First-principles data

Formula; Space group; Case; Theory; Calculated band gap [eV]; lab value
AlGaSb2; P3m1; -; r²SCAN+D3(BJ)-ATM; 0.56; -
cubic CsPbF3; Pm-3m; +0.5% uniaxial strain along [111]; HSE06@PBE; 3.31; -
2H-SnS2; P-3m1; -1.6% biaxial strain in the (0001) plane; GW (G0W0@LDA); 2.18; SnS2 (P-3m1): band gap 2.22 eV (single crystal, n-type, grown by chlorine vapor transport)
wurtzite CdTe; -; -; mBJ; 1.84; CdTe (P63mc): band gap 1.47 eV (film, UV-Vis absorption)
trigonal MgZnPI; P3m1; -; GW (G0W0@PBE); 1.96; -
FeB-type TiSi; Pnma; -; revPBE; 0.00; band gap 0 eV (metallic, no gap)
rhombohedral AuInSTe; R3m; at 4.5 GPa; DFT-PBEsol; 0.00; -
Y2OTe2; P-6m2; -1% uniaxial strain along [0001]; DFT-HSE06; 1.27; -
rhombohedral Ba4PdO6; R-3c; +1.6% biaxial strain in the (10-10) plane; DFT-PBEsol; 1.25; -
orthorhombic Ag5NiSn2; Pmm2; at 6 GPa; DFT (LDA); 0.00; -
Al4As3Sb; Cm; +0.5% biaxial strain in the (010) plane; HSE06@PBE; 1.57; -
orthorhombic ZrVSi2; Pmmm; on the lattice of NbVSi2; DFT-r2SCAN; 0.00; -